{"formula": "Cu2CdSiSe4", "sg": "#82", "xc": "HSE", "theoretical energy gap [eV]": 1.7}
{"formula": "CsCu2I3", "sg": "#63", "xc": "HSE", "theoretical energy gap [eV]": 3.5}
{"formula": "NbICl4", "sg": "#79", "xc": "HSE", "theoretical energy gap [eV]": 3.4}
{"formula": "CaTiO3", "sg": "#161", "xc": "DD-r2SCANH", "theoretical energy gap [eV]": 4.9, "observed": "CaTiO3 (orthorhombic, Pnma): band gap 3.6 eV"}
{"formula": "PbP2N4", "sg": "#8", "xc": "HSE", "theoretical energy gap [eV]": 3.5}
{"formula": "MgCd2Sb2", "sg": "P-3m1", "xc": "HSE", "theoretical energy gap [eV]": 0.0}
{"formula": "Rb2SrCl4", "sg": "#139", "xc": "HSE", "theoretical energy gap [eV]": 5.9}
{"formula": "Sc3HgO", "sg": "Pm-3m", "xc": "r²SCAN", "theoretical energy gap [eV]": 0.0}
{"formula": "CsAuTe", "sg": "P-6m2", "xc": "HSE", "theoretical energy gap [eV]": 0.0}
{"formula": "HgZn(SCN)4", "sg": "#82", "xc": "HSE", "theoretical energy gap [eV]": 3.6}
{"formula": "Bi2SnSe4", "sg": "#156", "xc": "HSE", "theoretical energy gap [eV]": 0.1}
{"formula": "CuBe2InTe4", "sg": "I-4", "xc": "HSE", "theoretical energy gap [eV]": 1.7}
{"formula": "ScOCl", "sg": "#59", "xc": "HSE", "theoretical energy gap [eV]": 6.0}
{"formula": "KNO2F(NO3)", "sg": "#38", "xc": "HSE", "theoretical energy gap [eV]": 3.9}
{"formula": "Ba2LaN2Cl", "sg": "#7", "xc": "r2SCAN+rVV10", "theoretical energy gap [eV]": 1.3}
{"formula": "Ba2Sc2O5", "sg": "#55", "xc": "r²SCAN", "theoretical energy gap [eV]": 3.1}
{"formula": "ThGeTe4", "sg": "#36", "xc": "HSE", "theoretical energy gap [eV]": 1.1}
{"formula": "NaSbB6O12", "sg": "#147", "xc": "HSE", "theoretical energy gap [eV]": 6.7}
{"formula": "CaAl2S4", "sg": "I-4", "xc": "GGA-PBEsol", "theoretical energy gap [eV]": 3.8, "observed": "CaAl2S4 (Fddd): band gap 4.83 eV (single crystal, 13 K, optical absorption)"}
{"formula": "ReTe2", "sg": "F-43m", "xc": "r2SCAN+rVV10", "theoretical energy gap [eV]": 0.3}
{"formula": "ThTa2O7", "sg": "#12", "xc": "HSE", "theoretical energy gap [eV]": 4.3}
{"formula": "PdPtPo2", "sg": "#164", "xc": "GGA-PBE", "theoretical energy gap [eV]": 0.0}
{"formula": "Rb2ZnTe3", "sg": "#12", "xc": "HSE", "theoretical energy gap [eV]": 1.8}
{"formula": "TlTaCl6", "sg": "#2", "xc": "r2SCAN+rVV10", "theoretical energy gap [eV]": 2.3}
{"formula": "CsAc(CO3)2", "sg": "C2/c", "xc": "r²SCAN", "theoretical energy gap [eV]": 5.2}
{"formula": "SrPb(BO3)2", "sg": "#148", "xc": "HSE", "theoretical energy gap [eV]": 3.6}
{"formula": "Li2VO3(OH)", "sg": "Pmn21", "xc": "GW (G0W0 from r2SCAN)", "theoretical energy gap [eV]": 6.8}
{"formula": "KCO3", "sg": "#14", "xc": "HSE", "theoretical energy gap [eV]": 6.5}
{"formula": "K2Hf(BO3)2", "sg": "#11", "xc": "HSE", "theoretical energy gap [eV]": 6.0}
{"formula": "Li3In", "sg": "P4/mmm", "xc": "DFT-LDA", "theoretical energy gap [eV]": 0.0}
{"formula": "SrTlSn", "sg": "#186", "xc": "r²SCAN", "theoretical energy gap [eV]": 0.0}
{"formula": "orthorhombic CdP2", "xc": "G0W0 with spin-orbit coupling", "theoretical energy gap [eV]": 2.1, "observed": "CdP2 (phase not stated): band gap 1.93 eV (approximate)"}